DFT results

LaCoGe3 (No. 107) by BEEF-vdW -> E_form -0.56 eV/atom
Heusler Ni2TiIn, on the r2SCAN structure by RPA (remark: from hcp Ti and fcc In) -> E_form -0.36 eV/atom [experiment: formation enthalpy = -114 kJ/mol, or -0.295 eV per atom (by high-temperature direct reaction calorimetry)]
B2 ScAg (No. 221) by r2SCAN meta-GGA -> E_form -0.27 eV/atom [experiment: formation enthalpy = -52.5 kJ/mol]
zinc-blende ZnS (No. 216) by OFR2 -> E_form -0.88 eV/atom [experiment: formation enthalpy = -202.9 kJ/mol (sphalerite, 298 K)]
K2AgIn3Se6 (No. 15) by RPBE -> E_form -0.74 eV/atom
Cu3SbSe3 (Pnma) by r2SCAN, corrected for spin-orbit coupling -> E_form -0.18 eV/atom [experiment: formation enthalpy = -164 kJ/mol (298 K, EMF)]
cobalt orthosilicate (No. 62) by rev-vdW-DF2 -> E_form -1.62 eV/atom [experiment: formation enthalpy = -1406.7 kJ/mol, or -2.0828 eV/atom (olivine, 298.15 K)]
hexagonal gallium nitride by DFT (PBEsol) -> E_form -0.59 eV/atom [experiment: formation enthalpy = -37.7 kcal/mol (standard heat of formation extracted from N2 equilibrium pressure curve, equilibrium N2 pressure)]
KCu4AsS4 (No. 4) by optB86b-vdW -> E_form -0.41 eV/atom
L12 TaRh3 (Pm-3m) by PET-MAD (a learned potential that was trained on r2SCAN), at its own relaxed structure and not DFT's -> E_form -0.65 eV/atom
alpha-PbAlO(BO3) by SCAN -> E_form -2.53 eV/atom
LaB6 (Pm-3m) by vdW-DF-cx -> E_form -0.57 eV/atom [experiment: formation enthalpy = -400 kJ/mol (cubic hexaboride)]
AgIO3 (Pca21) by BEEF-vdW (remark: it relaxed far from the starting structure) -> E_form -0.30 eV/atom [experiment: formation enthalpy = -40.9 kcal/mol (298 K)]
vacancy-ordered double perovskite cesium hexabromostannate by BEEF-vdW -> E_form -1.32 eV/atom
lillianite (Pb3Bi2S6) by OFR2 -> E_form -0.52 eV/atom
niobium pentafluoride (No. 12) by PET-OMATPES (a learned potential that was trained on r2SCAN), at its own relaxed structure and not DFT's -> E_form -3.19 eV/atom [experiment: formation enthalpy = -1814 kJ/mol (at 298 K, by fluorine combustion calorimetry)]
epsilon-tellurium tetraiodide by DFT-LDA -> E_form -0.08 eV/atom [experiment: TeI4 (phase not stated): formation enthalpy = -35.9 kJ/mol, or -0.0744 eV/atom (298.15 K, heat of solution)]
cubic calcium zirconate by BEEF-vdW, with its ensemble's spread -> E_form -3.17 eV/atom [experiment: CaZrO3 (Pnma): formation enthalpy = -1765.2 kJ/mol (298 K)]
NbAu2 (No. 191) by MS2 -> E_form -0.22 eV/atom
Dy2S3 (Pnma) by revPBE -> E_form -2.00 eV/atom
CsCl-type ScAl by r2SCANh -> E_form -0.48 eV/atom
Th3P4-type La3S4 by rev-vdW-DF2 -> E_form -2.31 eV/atom [experiment: formation enthalpy = -401 kcal/mol (298 K)]
titanium(III) oxychloride (No. 59) by revPBE+D3 -> E_form -2.28 eV/atom [experiment: formation enthalpy = -184.2 kcal/mol (298 K)]
Ce15B8N25 (No. 167) by DFT (PBE) -> E_form -1.38 eV/atom
argyrodite Ag8GeS6 by vdW-DF2 (remark: it relaxed far from the starting structure) -> E_form -0.21 eV/atom [experiment: formation enthalpy = -288 kJ/mol (at 298 K, by electromotive force measurements)]
Ti2AlN (P63/mmc) by MS2 -> E_form -1.25 eV/atom
chalcopyrite cadmium germanium arsenide (No. 122) by BLYP -> E_form -0.11 eV/atom [experiment: formation enthalpy = -64.8 kJ/mol]
L12 CrPt3 by vdW-DF3-opt2 -> E_form -0.23 eV/atom
rock-salt silver chloride by r2SCAN+D3 -> E_form -0.66 eV/atom [experiment: formation enthalpy = -127 kJ/mol (298.15 K)]
Na2In2GeS6 (Cc) by DFT (PBEsol) -> E_form -0.76 eV/atom
CuAl2-type iron digermanide by HSE06 hybrid DFT -> E_form 0.09 eV/atom
cerium tetraboride (No. 127) by RPBE -> E_form -0.62 eV/atom